Zn4Na4SiCSe2 in I4mm, #107 by PBEsol → average volume per atom 19.3 Å³ per atom
(110) B1 AlN surface, 17.2 Å film by PBE+D4 → electron affinity (EA) 3.27 eV [expt.: AlN (wurtzite, P63mc): electron affinity 1.9 eV (298 K)]
(010) ordered BiSbSe1.5Te1.5 surface in Cm, #8, 4.2 Å film by PBE+D3 (remark: doubtful: it includes the strain energy of another functional's geometry) → E_surf 0.31 J m⁻²
zinc-blende GaAs by r2SCAN → average volume per atom 22.7 Å³ per atom [expt.: volume 22.59 Å³/atom (diffraction)]
orthorhombic NiGe in Pnma, (001) surface, 8.6 Å film by LDA (remark: doubtful) → mean density of states in a window of roughly ±0.2 eV centred on E_F 0.493 states/eV per atom
ordered GaAs0.5Sb0.5 in P3m1, #156 by SCAN (remark: doubtful: it includes the strain energy of another functional's geometry) → formation energy -0.22 eV/atom
(11-20) AlCoO3 surface in R-3, #148, 9.6 Å film by PBEsol → mean nearest-neighbor separation 1.844 angstrom, film thickness (nucleus to nucleus) 9.049 angstrom, shortest interatomic distance 1.781 angstrom
(110) AlW2Si3 surface in P4mm, #99, 9.1 Å film by PET-OMAD-S (machine-learned potential) → E_surf 2.40 J m⁻²